Calculated properties

1. rock-salt CsBr: GGA-PBEsol Poisson's ratio (Hill) 0.303, longitudinal wave velocity of the polycrystalline aggregate 2.309 km s⁻¹, v$_{t}$ (polycrystal) 1.229 km s⁻¹, elastic-constant Debye temperature T$_{D}$ 113.5 K [measured: CsBr (CsCl structure, Pm-3m): longitudinal speed of sound = 2.464 km/s (polycrystal, derived from elastic constants and density, VRH average); CsBr (CsCl type, Pm-3m): transverse speed of sound = 1.413 km/s (single crystal, 286 K, Hill average of single-crystal constants, ultrasonic pulse); CsBr (Pm-3m): Poisson's ratio = 0.27, Debye temperature = 149 K (from elastic constants, ultrasonic elastic constants at low temperature)]
2. MgO [Fm-3m]: revPBE Poisson's ratio (Hill) 0.188, longitudinal wave velocity of the polycrystalline aggregate 9.194 km s⁻¹, v$_{t}$ (polycrystal) 5.697 km s⁻¹, elastic-constant Debye temperature T$_{D}$ 872.1 K [measured: Poisson's ratio = 0.182 (rock salt, 298 K, Hill average of single-crystal elastic constants, ultrasonic pulse), longitudinal speed of sound = 9.708 km/s (rock salt, 298 K, Hill average of single-crystal elastic constants, ultrasonic pulse), transverse speed of sound = 6.051 km/s (rock salt, 298 K, Hill average from single-crystal constants, ultrasonic pulse), Debye temperature = 946 K (periclase, single crystal)]